crystal	symmetry	system	method	remark	result	experiment
RbLi2YCl6	R-3	neutral point defect V_Li, 40-atom supercell, referenced to the pure elements	DFT (r2SCAN)	doubtful: it includes the strain energy of another functional's geometry	defect formation enthalpy ΔH_f 5.46 eV	-
Ga3AlBAs5	Cm	-	MACE-MPA-0 (machine-learned potential)	-	compression modulus 73 GPa	-
Sr2Au3Ag (010) surface	Cm	7.1 Å thick film	DFT (PBEsol)	-	E_vac − E_F 3.54 eV	-
iridium monoboride (11-20) surface	P-6m2	13.6 Å thick film	r2SCAN+SOC	-	E_vac − E_F 5.40 eV	-
Ge3O4 (010) surface	Pbam	12.5 Å thick film	DFT (LDA)	-	valence band maximum below the vacuum level 6.02 eV	-
YRuSn3	I4mm	-	SevenNet-l3i5 (machine-learned potential)	doubtful: it relaxed to a cell whose proportions differ from the given one's by over 8%	average volume per atom 26.0 Å³ per atom	-
zinc-blende BP	F-43m	-	GFN1-xTB (tight binding)	-	average volume per atom 12.0 Å³ per atom	volume = 11.68 Å³/atom (diffraction)
B20 manganese monosilicide	P213	-	hybrid DFT (HSE06)	-	near-Fermi-level density of states (DOS, window half-width ≈ 0.4 eV) 0.245 states/eV per atom; spin polarization near the Fermi level -21.90 %; maximum atom-resolved spin moment 2.536 μB	ordered moment = 0.4 μB (cubic B20, for Mn, 0 K)
MgY2HfO6	R3	neutral point defect Y_Hf, supercell size: 40 atoms	DFT (r2SCAN)	-	total spin moment per cell 1 μB; maximum atom-resolved spin moment 0.136 μB	-
Rh3In (100) surface	I4/mmm	7.9 Å thick film	hybrid DFT (HSE06)	-	near-Fermi-level density of states (DOS, window half-width ≈ 0.2 eV) 0.680 states/eV per atom	-
Cu5GaAl2	I4/mmm	(100) surface, 10.5 Å film	r2SCAN+SOC	-	near-Fermi-level density of states (DOS, window half-width ≈ 0.2 eV) 0.280 states/eV per atom	-
Ba3Fe3Si2TaO14	P321	neutral Ta-on-Fe antisite, 46-atom cell, from the pure elements	DFT (r2SCAN)	not the ground state; doubtful	defect formation enthalpy ΔH_f -3.76 eV	-
VCoNi2Si5	Imm2	-	vdW-DF3-opt1	doubtful: the average over energy may be far from the value at the Fermi level itself, and can even change the other way	near-Fermi-level density of states (DOS, window half-width ≈ 0.2 eV) 0.367 states/eV per atom	-
Co3Cu5 (11-20) surface	R-3m	4.9 Å thick film	MEAM (force field)	-	surface energy per unit area 1.60 J m-2	-
RuAl3	P42/mnm	point defect B_Al (9-fold site), site fraction 1/24	DFT (PBEsol)	-	ΔE_sub 2.07 eV	-
Sc5IrZn4 (101) surface	P4/mmm	12.8 Å thick film	BLYP	doubtful: it includes the strain energy of another functional's geometry	surface energy per unit area 1.39 J m-2	-
Sc3PdGe3 (001) surface	C2/m	12.3 Å thick film	DFT (r2SCAN)	-	E_vac − E_F 3.63 eV	-
Au3InAl (010) surface	P21/m	8.5 Å thick film	DFT (LDA)	-	E_vac − E_F 4.66 eV	-
Ba2Sn3S8	C2/m	point defect Br_S (site 2 of 3), site fraction 1/16	DFT (LDA)	doubtful: it includes the strain energy of another functional's geometry	ΔE_sub -0.53 eV	-
germanium	P43212	-	DFT (r2SCAN)	-	unit-cell edge length a 5.949 Å; c lattice constant 7.087 Å	a = 5.93, c = 6.98 Å (st12)
RbK2Bi (11-20) surface	P-6m2	9.3 Å thick film	DFT (r2SCAN)	-	mean distance to the closest neighbouring atom 3.571 Å; slab thickness d between the centres of the outermost atoms 6.871 Å; minimum interatomic distance 3.432 Å	-
Co3Al2B2	Cmmm	(100) surface, 4.4 Å film	vdW-DF-C09	-	near-Fermi-level density of states (DOS, window half-width ≈ 0.2 eV) 0.926 states/eV per atom; spin polarization near the Fermi level -21.46 %; maximum atom-resolved spin moment 1.150 μB	-
PtIn5 (110) surface	I4/mcm	10.5 Å thick film	DFT (PBEsol)	-	near-Fermi-level density of states (DOS, window half-width ≈ 0.2 eV) 0.519 states/eV per atom	-
TaIrSi	Pnma	(110) surface, 6.5 Å film	DFT (PBEsol)	-	calculated bandgap energy 0.00 eV	-